Task: estimate the DFT-LDA result for Ba₂SrSi₆ [C2/m] (remark: doubtful: it includes the strain energy of another functional's geometry).
Answer: ΔEf -0.50 eV atom⁻¹

Task: estimate the SevenNet-l3i5 (machine-learned potential) result for HfTiO₄ [P2₁/m].
Answer: ΔEf -3.22 eV atom⁻¹
Experiment gives HfTiO4 (orthorhombic alpha-PbO2 type, disordered, Pbcn) a formation enthalpy of -2034 kJ/mol (powder, 298 K, oxide-melt solution calorimetry with tabulated oxide enthalpies).

Q: What does DFT (PBE) give for the (010) surface of WMoSi4 [Cmmm] (11.8 Å film)?
A: The specific surface energy is 2.40 J/m².

Task: estimate the DFT (PBE) result for a (010) film of Ti2GaSi (about 10 Å thick (on the ordered crystal's own axes), with Al for the outermost Ga).
Answer: magnetic moment per atom 0.21 μB/atom

Task: estimate the DFT (PBEsol) result for Hf₂Te₂HF₃ [Fmmm].
Answer: atomic volume 22.5 Å^3/atom

Q: What does WC give for the (1 0 0) surface of HfO₂ [P4₂/nmc] (9.0 Å slab)?
A: The conduction band minimum below the vacuum level is 1.80 eV.
In the lab, HfO2 (phase not stated) shows an electron affinity of 2.5 eV.

Q: What does SevenNet-l3i5 (machine-learned potential) give for the (11-20) surface of ZnSiPAs [R3m] (9.7 Å slab)?
A: The specific surface energy is 0.33 J/m².

Task: estimate the DFT (PBE) result for the (0 0 1) surface of cubic SrSi₂ (6.5 Å slab).
Answer: electron work function 3.40 eV